Calculated properties

Compound & Space group & Case & experiment & Theory & Result \\
\hline
C20H18 & #5 & under 3 GPa & - & HSE06+D3(BJ) & calculated band gap 3.62 eV \\
Zn3AuCd2 & #166 & - & - & PET-OMat-S (machine-learned potential) & shear modulus (Hill average) 19.30 GPa; Young's modulus (Hill average) 53.24 GPa; elastic constant C11 81.91 GPa; elastic constant C12 56.07 GPa; elastic constant C13 71.13 GPa; elastic constant C33 137.4 GPa \\
NiPtSr2O6 & #148 & (11-20) in-plane biaxial strain of -0.5% & - & PBEsol+DMFT & largest lasting moment of a d shell in the paramagnet 0.252 μB; largest instantaneous moment of a d shell 1.281 μB \\
ordered Ba1.5Sr0.5NiPO6 & #115 & - & - & DFT-PBEsol & volume 11.7 Å³/atom \\
WHfAg2O6 & #225 & - & - & PET-OMat-S+D3(BJ) (machine-learned potential) & volume 12.8 Å³/atom \\
Hf3TiN2 & Amm2 & +1% biaxial strain in the (001) plane & - & DFT-r2SCAN & longest distance from Ti to its first shell of neighbours 2.117 Å; strain normal to the (001) plane -0.576 % \\
Pt3Fe8Ni & #10 & - & - & DFT-PBEsol & density of states within about 0.4 eV of the Fermi level 1.079 states/eV per atom; spin polarisation near the Fermi level -23.34 %; shear modulus (Hill average) 75.10 GPa; Young's modulus (Hill average) 199.7 GPa; largest spin moment on one atom 2.724 μB; Poisson's ratio (Hill average) 0.329 \\
Zr6Ge2N & #162 & - & - & DFT-PBEsol & lowest optical phonon at the zone centre (negative if imaginary) 44.00 cm⁻¹ \\
WSrBa2O6 & #12 & (010) in-plane biaxial strain of +0.75% & - & DFT-HSE06 & volume 16.0 Å³/atom \\
Ni7PdPtFe3 & #47 & under +3.6% shear between [010] and [001] & - & BEEF-vdW & calculated band gap 0.00 eV \\
SnInO3 & #162 & - & - & DFT-HSE06 & calculated smallest direct gap 2.440 eV; median energy of the optical transitions 7.732 eV \\
Cs2AgAuSe2 & P-6m2 & - & - & DFT-r2SCAN & bulk modulus 33 GPa \\
Al2MnV & #123 & under biaxial strain of +3% in the (001) plane, other dimensions fixed & - & HISS & density of states within about 0.2 eV of the Fermi level 0.389 states/eV per atom; spin polarisation near the Fermi level -67.36 %; largest spin moment on one atom 3.646 μB \\
GeTeF6 & R-3 & - & - & optB86b-vdW & electron effective mass 0.34 m_e \\
ordered InP0.2As0.8 & #139 & - & - & LAK & density of states within about 0.2 eV of the Fermi level 0.481 states/eV per atom \\
CuGaTe2 & Pm & - & - & r2SCAN+D3(BJ) & shortest distance from Ga to its first shell of neighbours 2.627 Å; longest distance from Ga to its first shell of neighbours 2.710 Å \\
AuPtTaMg & #99 & - & - & LAK & density of states within about 0.4 eV of the Fermi level 0.527 states/eV per atom \\
CuCsSe & #63 & - & - & DFT-r2SCAN & formation energy -0.86 eV/atom \\
Ni3Te4 & #12 & in the unit cell of Sn3Te4 & - & PBEsol+DMFT & calculated band gap 0.00 eV \\
Zr6IrBiSb & P-6 & - & - & DFT-PBEsol & density of states within about 0.4 eV of the Fermi level 0.818 states/eV per atom \\
lanthanum tantalate (LaTaO4) & #88 & under 15 GPa & LaTaO4 (Cmc21) at ambient pressure: volume = 13.63 Å³/atom (diffraction) & DFT-HSE06 & volume 12.6 Å³/atom \\
CuRb2Po2 & #72 & - & - & PET-MAD-S 1.6 (machine-learned potential) & volume 39.6 Å³/atom \\
ordered PtS0.6Se1.2Te0.2 & #156 & - & - & rev-vdW-DF2 & formation energy -0.38 eV/atom \\
MnGe4S5 & I4 & spins alternating (101) planes & - & DFT-HSE06 & largest spin moment on one atom 4.462 μB \\